formula	space group	functional	volume per atom [Å3/atom]	expt.
Li$_4$PbTl$_3$	I4/mmm	r2SCAN	21.0	-
CaO$_2$Y$_2$	I4/mmm	r2SCAN+rVV10	26.1	-
EuYb2SbI3	P4/mmm	r2SCAN+rVV10	36.2	-
La3AgAl3Sn2	P-62m	r2SCAN	25.6	-
Au$_3$Pd$_3$Sc	R-3	r2SCAN	16.6	-
AlFe$_2$InRh$_4$	P4/mmm	r2SCAN	14.1	-
Ce$_4$N$_5$Pu	I4/mmm	r2SCAN	16.1	-
Cl$_6$Cs$_2$Ta	Fm-3m	r2SCAN+rVV10	29.6	volume = 30.10 Å³/atom (200 K, diffraction)